Calculated properties

formula, space group, case, functional, remark, result, lab value
Ca3N2, R-3c, -, DFT-LDA, doubtful: it includes the strain energy of another functional's geometry, formation energy -1.10 eV/atom, Ca3N2 (Ia-3): formation enthalpy = -431 kJ/mol (298 K)
RhNiSi4, R-3m, -, PET-OMat-S (machine-learned potential), -, formation energy -0.42 eV/atom, -
AgCsS, P-6m2, -, DFT (PBEsol), -, elastic constant C13 15.10 GPa; elastic constant C33 49.28 GPa; elastic constant C44 14.65 GPa; Poisson's ratio (Hill average) 0.279; longitudinal speed of sound in a polycrystal 3.400 km/s; transverse speed of sound in a polycrystal 1.883 km/s, -
HfTe2, P-3m1, at 1 GPa, rVV10, -, volume 30.6 Å³/atom, -
ZnGeO3, Amm2, -, HSE06 hybrid DFT, -, volume 14.4 Å³/atom, -
Al5Y4Zr, P4/mmm, -, r2SCAN+rVV10, -, volume 22.4 Å³/atom, -
RhTi, Cmcm, fixed VRh cell, DFT (PBEsol), -, calculated band gap 0.00 eV, "unstrained RhTi (phase not stated): band gap = 0 eV (a metal, no gap)"
antiperovskite Ca3OSn, -, +1.5% equibiaxial strain in (111), DFT (PBEsol), -, volume 22.3 Å³/atom, unstrained Ca3OSn (Pm-3m): volume = 22.59 Å³/atom (diffraction)